DFT results

Crystal	Space group	System	measured	Functional	Remark	Result
tetragonal CdBeO$_2$	I$\bar{4}$2d, No. 122	+1% uniaxial strain along [100]	-	HSE	-	calculated energy gap 2.89 eV
rhombohedral Ga$_5$InSb$_6$	R3, No. 146	-1% biaxial strain in the (0001) plane	-	PET-OMAD-S (machine-learned potential)	-	lowest zone-center optical phonon frequency (negative if imaginary) 35.71 1/cm
tetragonal SnNi$_6$Ta	P4/mmm, No. 123	+2% biaxial strain in the (110) plane	-	r2SCAN+rVV10	-	electronic density of states near the Fermi level (within about 0.2 eV) 0.579 states/eV per atom; energy difference ΔE with respect to the unstrained lattice 11.89 meV per atom; avg. in-plane stress (+ = tension) 7.540 GPa
monoclinic Ni$_2$SrK$_2$S$_4$	C2/m, No. 12	-	-	GGA-PBEsol	-	Ni–neighbour distance averaged over the 4 closest atoms 2.230 angstrom
monoclinic LaNaSeS	C2/m, No. 12	-	-	r²SCAN	-	average high-frequency dielectric constant 5.049; directionally averaged long-wavelength refractive index 2.247
Sc3CuIn2	P4/mmm	-	-	HSE	-	net magnetization 0.06 μB/atom
monoclinic NiV	P2$_1$/m, No. 11	-0.8% uniaxial strain along [010]	-	MEAM (force field)	-	energy difference ΔE with respect to the unstrained lattice 0.693 meV per atom; applied uniaxial stress (σ > 0 for tension) -2.225 GPa
rhombohedral AuBa$_2$As	R$\bar{3}$m, No. 166	-	-	HSE	-	ΔH$_f$ -1.02 eV atom⁻¹
tetragonal SnCoAg$_2$S$_4$	I$\bar{4}$2m, No. 121	+0.8% biaxial strain in the (100) plane	-	vdW-DF	-	net magnetization 0.00 μB/atom
rhombohedral Zn$_3$HgMgTe$_5$	R3m, No. 160	-	-	r²SCAN	-	ΔH$_f$ -0.57 eV atom⁻¹
tetragonal CuPt$_2$Hf	I4/mmm, No. 139	-	-	GGA-PBEsol	-	lowest zone-center optical phonon frequency (negative if imaginary) 116.7 1/cm; basal-plane resistivity due to electron-phonon scattering at room temperature 12.82 uOhm cm; phonon-limited electrical resistivity ρ$_c$ at room temperature 5.636 uOhm cm; total EPC strength λ 0.181; electronic mean free path ℓ at room temperature 15.19 nm
tetragonal PdNb	P4/nmm, No. 129	-	-	GGA-PBEsol	without LO-TO splitting	top zone-centre optical mode 234 1/cm
3R-WS2	R3m	+3% shear strain between [1-100] and [11-20]	-	rev-vdW-DF2	-	energy difference ΔE with respect to the unstrained lattice 4.787 meV per atom; shear stress 2.843 GPa
Ni6SnPb	Cmmm	-	-	HISS+SOC	-	electronic density of states near the Fermi level (within about 0.4 eV) 0.371 states/eV per atom; mixing enthalpy with respect to I4/mmm Ni$_3$Sn and I4/mmm Ni$_3$Pb 2.526 meV per atom
orthorhombic PtFe$_5$	Cmmm, No. 65	-	-	HSE	-	electronic density of states near the Fermi level (within about 0.2 eV) 0.330 states/eV per atom; near-E$_F$ spin polarization -36.25 %; largest on-site spin moment 3.248 μ_B
tetragonal BeMnGeSiAs$_4$	I$\bar{4}$, No. 82	-	-	SevenNet-0 (machine-learned potential)	-	ΔH$_f$ -0.09 eV atom⁻¹
4H-SnS2	P63mc	at 1.5 GPa	SnS2 (4-layer polytype, P63mc) at ambient pressure: band gap 2.22 eV (optical absorption)	r2SCAN0	-	calculated energy gap 2.87 eV
trigonal Pt$_2$InTe$_3$	P$\bar{3}$m1, No. 164	-	-	HSE	-	calculated energy gap 0.00 eV
double perovskite barium lutetium tantalate	-	-	-	HISS+SOC	without LO-TO splitting	top zone-centre optical mode 862 1/cm
NbMoS3Se	P3m1	-0.75% uniaxial strain along [11-20]	-	r2SCAN+D3(BJ)	-	mean lateral strain ε$_{lat}$ 0.148 %
tetragonal Ni$_2$PdVGe$_2$	P4mm, No. 99	-	-	r²SCAN	-	volume per atom 13.3 Å³ per atom
trigonal Cd$_2$Pt$_3$	P$\bar{3}$m1, No. 164	-	-	LDA	-	volume per atom 16.0 Å³ per atom
BaFeSeO6	P312	-	-	HSE	-	largest on-site spin moment 1.914 μ_B
rhombohedral Ge$_3$Sn$_6$C	R3m, No. 160	at 1.5 GPa	-	HSEsol	-	electronic density of states near the Fermi level (within about 0.2 eV) 0.105 states/eV per atom